hexagonal F1 La1 Se1 (P6_3/mmc) was studied in GW (G₀W₀@r²SCAN), where its quasiparticle weight at valence top equals 0.79 and its quasiparticle weight at conduction bottom equals 0.80.
Within DFT (r2SCAN), Fe3Ni2 (Pmna) is found to have a net magnetic moment of 1.96 μB per atom. Experimentally, Fe0.6Ni0.4 (alloy, Fm-3m) has a saturation moment per atom of 1.673 μB (5 K, SQUID magnetometry).